Crystal; Symmetry; Case; Method; Average volume per atom [Å3/atom]; lab value
monoclinic CdZn₃S₄; Pm, No. 6; -; PBEsol; 20.5; -
monoclinic AlB₇N₈; Cm, No. 8; under 1 GPa; PET-OMat-S+D3(BJ) (machine-learned potential); 8.9; -
monoclinic Ti₅SnC₆; C2/m, No. 12; -; SevenNet-0 (machine-learned potential); 10.8; -
MnCo2; P-3m1; -; PW91; 10.4; -
tetragonal Sr₂HfTiO₆; P4/mmm, No. 123; +4.5% isotropic strain within the (110) plane; PBEsol; 13.7; -
zinc telluride (ZnTe); -; +3% isotropic strain within the (001) plane; PBEsol; 28.5; unstrained ZnTe (F-43m): volume = 28.22 Å³/atom (diffraction)
tetragonal Mg₂SnZnO₄; I4mm, No. 107; -; PBEsol; 11.6; -
cubic palladium antimonide (PdSb); F-43m, No. 216; -; PET-OMat-S (machine-learned potential); 27.1; PdSb (P63/mmc): volume = 20.10 Å³/atom (diffraction)
rhombohedral SnCSi₆; R3m, No. 160; -; LDA; 18.3; -
tetragonal Sc₂AlN₃; P4/mmm, No. 123; -; PET-MAD-S 1.6 (machine-learned potential); 10.4; -
L10 NiFe; P4/mmm; -0.5% uniaxial strain along [100]; EAM (force field); 10.3; unstrained NiFe (P4/mmm): volume = 11.49 Å³/atom (diffraction)
monoclinic AuB₃P₃; Pm, No. 6; -; PBE; 16.6; -
trigonal GeSiO₄; P-3m1, No. 164; under 6 GPa; rigid-ion Morse (force field); 18.1; -
O3-NaCoO2; R-3m; +0.8% uniaxial strain along [1-100]; vdW-DF2; 10.2; -
trigonal Zn₂SSe; P3m1, No. 156; under 1 GPa; PBE; 21.5; -
CdHgAsCl; P3m1; at 0.5 GPa; PBE; 31.0; -